Task: estimate the PBEsol result for Ti5VCrBi (R3m).
Answer: highest magnetic moment on any atom 0.67 Bohr magnetons, volume magnetization μ<sub>0M</sub> 0.09 T and absolute value of the spin polarization at E<sub>F</sub> 7 %

Q: What does r2SCAN give for orthorhombic InTaV<sub>2</sub> (Cmcm)?
A: The highest magnetic moment on any atom is 2.10 Bohr magnetons and the volume magnetization μ<sub>0M</sub> is 0.00 T.

Q: What does r2SCAN+U give for trigonal Bi<sub>2</sub>FeO<sub>6</sub> (P-3)?
A: The highest magnetic moment on any atom is 3.92 Bohr magnetons, the volume magnetization μ<sub>0M</sub> is 0.00 T and the energy gain of the FM state over the most stable alternative spin configuration is -21 meV per magnetic atom.

Q: What does r2SCAN+rVV10 give for monoclinic Co<sub>3</sub>S<sub>5</sub>Ti (C2/m)?
A: The highest magnetic moment on any atom is 1.96 Bohr magnetons, the volume magnetization μ<sub>0M</sub> is 0.00 T and the absolute value of the spin polarization at E<sub>F</sub> is 0.00 %.

Q: What does r2SCAN give for triclinic AgNbO<sub>4</sub> (P-1)?
A: The highest magnetic moment on any atom is 0.50 Bohr magnetons, the volume magnetization μ<sub>0M</sub> is 0.00 T and the energy gain of the FM state over the most stable alternative spin configuration is -8 meV per magnetic atom.

Q: What does HSE06 give for monoclinic IrO<sub>5</sub>Sc<sub>2</sub> (C2/c)?
A: The highest magnetic moment on any atom is 0.49 Bohr magnetons, the volume magnetization μ<sub>0M</sub> is 0.00 T and the energy gain of the FM state over the most stable alternative spin configuration is -25 meV per magnetic atom.

Task: estimate the r2SCAN+rVV10 result for monoclinic NiSb<sub>5</sub>V<sub>3</sub> (C2/m).
Answer: highest magnetic moment on any atom 2.00 Bohr magnetons, volume magnetization μ<sub>0M</sub> 0.00 T and absolute value of the spin polarization at E<sub>F</sub> 0.00 %

Q: What does r2SCAN give for cubic Mn<sub>3</sub>OTi<sub>3</sub> (Fd-3m) (remark: the magnetic order is undecided)?
A: The highest magnetic moment on any atom is 2.64 Bohr magnetons, the volume magnetization μ<sub>0M</sub> is 0.00 T, the absolute value of the spin polarization at E<sub>F</sub> is 0.00 % and the energy gain of the FM state over the most stable alternative spin configuration is -20 meV per magnetic atom.

Task: estimate the r2SCAN result for MnGe2 (Pmmm).
Answer: highest magnetic moment on any atom 3.17 Bohr magnetons, volume magnetization μ<sub>0M</sub> 0.00 T, absolute value of the spin polarization at E<sub>F</sub> 0.00 % and energy gain of the FM state over the most stable alternative spin configuration -115 meV per magnetic atom

Q: What does r2SCAN+rVV10 give for monoclinic Bi<sub>2</sub>MnS<sub>6</sub>Sn (P2<sub>1</sub>/c)?
A: The highest magnetic moment on any atom is 4.27 Bohr magnetons, the volume magnetization μ<sub>0M</sub> is 0.00 T and the energy gain of the FM state over the most stable alternative spin configuration is -9 meV per magnetic atom.

Task: estimate the r2SCAN result for orthorhombic InMo<sub>2</sub>N<sub>3</sub> (Cmcm) (remark: the magnetic order is undecided).
Answer: highest magnetic moment on any atom 0.81 Bohr magnetons, volume magnetization μ<sub>0M</sub> 0.00 T, absolute value of the spin polarization at E<sub>F</sub> 0.00 % and energy gain of the FM state over the most stable alternative spin configuration -1 meV per magnetic atom

Task: estimate the r2SCAN result for IrHfPtO6 (P2_1/c) (remark: the magnetic order is undecided).
Answer: highest magnetic moment on any atom 0.17 Bohr magnetons, volume magnetization μ<sub>0M</sub> 0.00 T, absolute value of the spin polarization at E<sub>F</sub> 0.00 % and energy gain of the FM state over the most stable alternative spin configuration -3.6 meV per magnetic atom

Task: estimate the r2SCAN result for L12 Ni3Pd (Pm-3m).
Answer: highest magnetic moment on any atom 0.88 Bohr magnetons, volume magnetization μ<sub>0M</sub> 0.67 T, absolute value of the spin polarization at E<sub>F</sub> 78 % and energy gain of the FM state over the most stable alternative spin configuration 89 meV per magnetic atom
Experiment gives Ni0.75Pd0.25 (alloy, Fm-3m) a saturation moment per atom of 0.59 μB.

Task: estimate the HSE06 result for Ni3CoO4 (I4/mmm).
Answer: highest magnetic moment on any atom 2.59 Bohr magnetons, volume magnetization μ<sub>0M</sub> 0.00 T and energy gain of the FM state over the most stable alternative spin configuration -96 meV per magnetic atom

Q: What does r2SCAN+U give for cubic Cs<sub>2</sub>F<sub>6</sub>FeTl (Fm-3m)?
A: The highest magnetic moment on any atom is 4.08 Bohr magnetons, the volume magnetization μ<sub>0M</sub> is 0.00 T and the energy gain of the FM state over the most stable alternative spin configuration is -4 meV per magnetic atom.

Q: What does r2SCAN+U give for tetragonal Ni<sub>2</sub>O<sub>5</sub>Se (I4<sub>1</sub>/amd)?
A: The highest magnetic moment on any atom is 1.69 Bohr magnetons, the volume magnetization μ<sub>0M</sub> is 0.00 T and the energy gain of the FM state over the most stable alternative spin configuration is -8.9 meV per magnetic atom.

Q: What does r2SCAN give for hexagonal Fe<sub>6</sub>MoTi<sub>2</sub> (P-62m)?
A: The highest magnetic moment on any atom is 2.63 Bohr magnetons, the volume magnetization μ<sub>0M</sub> is 1.25 T and the absolute value of the spin polarization at E<sub>F</sub> is 17 %.

Task: estimate the r2SCAN+U result for Ni2P2O7 (P-31m).
Answer: highest magnetic moment on any atom 1.73 Bohr magnetons, volume magnetization μ<sub>0M</sub> 0.00 T and energy gain of the FM state over the most stable alternative spin configuration -8 meV per magnetic atom

Q: What does r2SCAN give for Zr3DyN2 (Pmma) (remark: 4f moments left out; the magnetic order is undecided)?
A: The highest magnetic moment on any atom is 0.26 Bohr magnetons, the volume magnetization μ<sub>0M</sub> is 0.03 T and the absolute value of the spin polarization at E<sub>F</sub> is 2 %.

Q: What does r2SCAN+U give for trigonal AlFeGaInO<sub>6</sub> (P3m1)?
A: The highest magnetic moment on any atom is 3.74 Bohr magnetons, the volume magnetization μ<sub>0M</sub> is 0.00 T and the energy gain of the FM state over the most stable alternative spin configuration is -262 meV per magnetic atom.

Task: estimate the r2SCAN result for rhombohedral CaN<sub>4</sub>Ni<sub>5</sub> (R-3m) (remark: the magnetic order is undecided).
Answer: highest magnetic moment on any atom 1.10 Bohr magnetons, volume magnetization μ<sub>0M</sub> 0.00 T and absolute value of the spin polarization at E<sub>F</sub> 0.00 %

Task: estimate the r2SCAN result for monoclinic Mg<sub>2</sub>N<sub>6</sub>Ti<sub>3</sub>V (P2/c).
Answer: highest magnetic moment on any atom 1.37 Bohr magnetons, volume magnetization μ<sub>0M</sub> 0.00 T, absolute value of the spin polarization at E<sub>F</sub> 0.00 % and energy gain of the FM state over the most stable alternative spin configuration -222 meV per magnetic atom

Task: estimate the r2SCAN+U result for monoclinic FeGa<sub>4</sub>NaO<sub>8</sub> (Cm) (remark: the magnetic order is undecided).
Answer: highest magnetic moment on any atom 3.98 Bohr magnetons, volume magnetization μ<sub>0M</sub> 0.08 T and energy gain of the FM state over the most stable alternative spin configuration -165 meV per magnetic atom

Q: What does r2SCAN give for Hf3V8Cr (P3m1)?
A: The highest magnetic moment on any atom is 2.09 Bohr magnetons, the volume magnetization μ<sub>0M</sub> is 0.26 T and the absolute value of the spin polarization at E<sub>F</sub> is 20 %.

Task: estimate the r2SCAN+rVV10 result for hexagonal Nb<sub>4</sub>Se<sub>8</sub>V (P6<sub>3</sub>/mmc) (remark: the magnetic order is undecided).
Answer: highest magnetic moment on any atom 1.87 Bohr magnetons, volume magnetization μ<sub>0M</sub> 0.00 T, absolute value of the spin polarization at E<sub>F</sub> 0.00 % and energy gain of the FM state over the most stable alternative spin configuration -0.9 meV per magnetic atom

Task: estimate the r2SCAN+U+rVV10 result for CuO (C2/c).
Answer: highest magnetic moment on any atom 0.64 Bohr magnetons, volume magnetization μ<sub>0M</sub> 0.00 T and energy gain of the FM state over the most stable alternative spin configuration -51 meV per magnetic atom
Experimentally, CuO (monoclinic tenorite, AF1 collinear AFM phase, C2/c) has an ordered moment of 0.68 μB (for Cu, neutron diffraction).

Q: What does r2SCAN+U give for monoclinic cobaltic fluoride (C2/c)?
A: The highest magnetic moment on any atom is 3.12 Bohr magnetons, the volume magnetization μ<sub>0M</sub> is 0.00 T and the energy gain of the FM state over the most stable alternative spin configuration is -108 meV per magnetic atom.
Measurements on CoF3 (rhombohedral VF3 type, R-3c) find an ordered moment of 4.4 μB (for Co, neutron diffraction).

Q: What does r2SCAN give for Th4CoPd14In (C2/m)?
A: The highest magnetic moment on any atom is 1.88 Bohr magnetons, the volume magnetization μ<sub>0M</sub> is 0.00 T, the absolute value of the spin polarization at E<sub>F</sub> is 0.00 % and the energy gain of the FM state over the most stable alternative spin configuration is -15 meV per magnetic atom.

Task: estimate the r2SCAN+rVV10 result for monoclinic Al<sub>2</sub>CoSe<sub>4</sub> (P2<sub>1</sub>/m).
Answer: highest magnetic moment on any atom 2.25 Bohr magnetons and energy gain of the FM state over the most stable alternative spin configuration -111 meV per magnetic atom

Task: estimate the r2SCAN result for tetragonal Co<sub>4</sub>Si<sub>2</sub>Y (P4<sub>2</sub>/mnm) (remark: the magnetic order is undecided).
Answer: highest magnetic moment on any atom 1.54 Bohr magnetons, volume magnetization μ<sub>0M</sub> 0.69 T, absolute value of the spin polarization at E<sub>F</sub> 31 % and energy gain of the FM state over the most stable alternative spin configuration 2 meV per magnetic atom

Task: estimate the r2SCAN+rVV10 result for orthorhombic Cr<sub>3</sub>F<sub>2</sub>O<sub>6</sub>Os (P2<sub>1</sub>2<sub>1</sub>2).
Answer: highest magnetic moment on any atom 2.33 Bohr magnetons, volume magnetization μ<sub>0M</sub> 0.57 T and energy gain of the FM state over the most stable alternative spin configuration -126 meV per magnetic atom

Task: estimate the r2SCAN result for Co2Ni6Cu2H5 (Cmmm) (remark: the magnetic order is undecided).
Answer: highest magnetic moment on any atom 1.93 Bohr magnetons, volume magnetization μ<sub>0M</sub> 0.00 T, absolute value of the spin polarization at E<sub>F</sub> 0.00 % and energy gain of the FM state over the most stable alternative spin configuration -1 meV per magnetic atom